When Ag1 Te2 Y1 in #113 is calculated with DFT (PBEsol), the unit-cell edge length a is 6.902 Å, the unit cell dimension c is 4.702 Å, the ρ is 6.701 g cm⁻³, the mean nearest-neighbour (NN) spacing is 2.882 Å and the shortest interatomic distance d_min is 2.856 Å. Experimentally, it has a = 7.149, c = 4.593 Å (low-temperature tetragonal, powder XRD) and a density of 6.45 g/cm³ (tetragonal, AgGdTe2 type, X-ray).

We ran DFT (PBEsol) on ordered Hf0.5Zr0.5S2 in #11 and found that its unit-cell edge length a is 6.507 Å, its lattice parameter b is 3.756 Å, its unit cell dimension c is 10.05 Å, its ρ is 5.658 g cm⁻³, its mean nearest-neighbour (NN) spacing is 2.547 Å and its angle between the a and c axes of the conventional cell is 108.0 deg.